Simulation summary

orthorhombic HfNb2O9Pb3 (#65)
functional: MACE-MPA-0 (machine-learned potential)
remark: without LO-TO splitting
highest phonon wavenumber at q = 0 (without LO–TO splitting): 634 cm^-1

orthorhombic In3PSb2 (#44)
functional: LDA
remark: without LO-TO splitting
highest phonon wavenumber at q = 0 (without LO–TO splitting): 311 cm^-1

cubic MnTe2 (#227)
functional: PBE
remark: without LO-TO splitting
highest phonon wavenumber at q = 0 (without LO–TO splitting): 229 cm^-1
measured: MnTe2 (Pa-3): highest zone-centre phonon 183 cm⁻¹ (single crystal, polarised Raman scattering)

defect chalcopyrite Ga2Se4Zn, +2% equibiaxial strain in (001), other strain components zero
functional: PBEsol
remark: without LO-TO splitting
highest phonon wavenumber at q = 0 (without LO–TO splitting): 242 cm^-1
measured: unstrained Ga2Se4Zn (I-4): highest zone-centre phonon 259 cm⁻¹ (room-temperature Raman)

trigonal Cu6Se5Te (#156)
functional: PET-MAD-S 1.6 (machine-learned potential)
remark: without LO-TO splitting
highest phonon wavenumber at q = 0 (without LO–TO splitting): 246 cm^-1

trigonal S3SeTiW (#156)
functional: GFN1-xTB (tight binding)
remark: without LO-TO splitting
highest phonon wavenumber at q = 0 (without LO–TO splitting): 436 cm^-1

spinel CaS4Y2
functional: PET-OMAD-S+D3(BJ) (machine-learned potential)
remark: without LO-TO splitting
highest phonon wavenumber at q = 0 (without LO–TO splitting): 333 cm^-1

trigonal CPbSnTi (#156)
functional: SevenNet-0 (machine-learned potential)
remark: without LO-TO splitting
highest phonon wavenumber at q = 0 (without LO–TO splitting): 693 cm^-1

trigonal Ga3In2N9Sc3Y (#157)
functional: SevenNet-0 (machine-learned potential)
remark: without LO-TO splitting
highest phonon wavenumber at q = 0 (without LO–TO splitting): 574 cm^-1

MgCu2-type Al2Sc, at 2.5 GPa
functional: PBEsol
remark: without LO-TO splitting
highest phonon wavenumber at q = 0 (without LO–TO splitting): 494 cm^-1

rhombohedral Al2C3Hf5 (#166)
functional: PET-OMAD-S (machine-learned potential)
remark: without LO-TO splitting
highest phonon wavenumber at q = 0 (without LO–TO splitting): 606 cm^-1

tetragonal Co9NbTaTi (#99)
functional: MACE-MPA-0 (machine-learned potential)
remark: without LO-TO splitting
highest phonon wavenumber at q = 0 (without LO–TO splitting): 272 cm^-1

hexagonal B2Nb
functional: PBEsol
remark: without LO-TO splitting
highest phonon wavenumber at q = 0 (without LO–TO splitting): 815 cm^-1

orthorhombic BiBrSe (#62)
functional: r2SCAN+D3(BJ)
remark: without LO-TO splitting
highest phonon wavenumber at q = 0 (without LO–TO splitting): 192 cm^-1
measured: BiBrSe (Pnma): highest zone-centre phonon 180 cm⁻¹ (film, Raman)

rhombohedral Hf2N5Ta3 (#166)
functional: MACE-MPA-0 (machine-learned potential)
remark: without LO-TO splitting
highest phonon wavenumber at q = 0 (without LO–TO splitting): 486 cm^-1

cubic AlCTa3 (#221)
functional: SevenNet-l3i5 (machine-learned potential)
remark: without LO-TO splitting
highest phonon wavenumber at q = 0 (without LO–TO splitting): 542 cm^-1

CdZnSeTe (Pmm2)
functional: r2SCAN
remark: without LO-TO splitting
highest phonon wavenumber at q = 0 (without LO–TO splitting): 180 cm^-1

cubic SSm (#225)
functional: MACE-MPA-0 (machine-learned potential)
remark: without LO-TO splitting
highest phonon wavenumber at q = 0 (without LO–TO splitting): 223 cm^-1
measured: highest zone-centre phonon 185.5 cm⁻¹ (black (divalent) phase, single crystal, 295 K, infrared reflectivity)

tetragonal O3PbTi
functional: PBEsol
remark: doubtful; without LO-TO splitting
highest phonon wavenumber at q = 0 (without LO–TO splitting): 653 cm^-1
measured: highest zone-centre phonon 626.8 cm⁻¹ (tetragonal perovskite, ceramic, 300 K, unpolarised Raman)

cubic Ba3S6W (#225)
functional: PET-MAD-S 1.6 (machine-learned potential)
remark: without LO-TO splitting
highest phonon wavenumber at q = 0 (without LO–TO splitting): 462 cm^-1

VN (P63/mmc), +1% biaxial strain in the (0001) plane
functional: GFN1-xTB (tight binding)
remark: without LO-TO splitting
highest phonon wavenumber at q = 0 (without LO–TO splitting): 449 cm^-1

cubic BaZrO3 (Pm-3m), +1% uniaxial strain along [111]
functional: PBE
remark: without LO-TO splitting
highest phonon wavenumber at q = 0 (without LO–TO splitting): 469 cm^-1
measured: unstrained BaZrO3 (cubic perovskite, Pm-3m): highest zone-centre phonon 516 cm⁻¹ (single crystal, infrared reflectivity with Kramers-Kronig analysis)

hexagonal AlN3Ti4 (#194), +2% equibiaxial strain in (0001), other strain components zero
functional: GFN1-xTB (tight binding)
remark: without LO-TO splitting
highest phonon wavenumber at q = 0 (without LO–TO splitting): 456 cm^-1
measured: unstrained AlN3Ti4 (P63/mmc): highest zone-centre phonon 596 cm⁻¹ (highest Raman-active mode, E1g, Raman spectroscopy)

tetragonal ordered CaTi0.5Zr0.5O3 (#123)
functional: r2SCAN
remark: without LO-TO splitting
highest phonon wavenumber at q = 0 (without LO–TO splitting): 870 cm^-1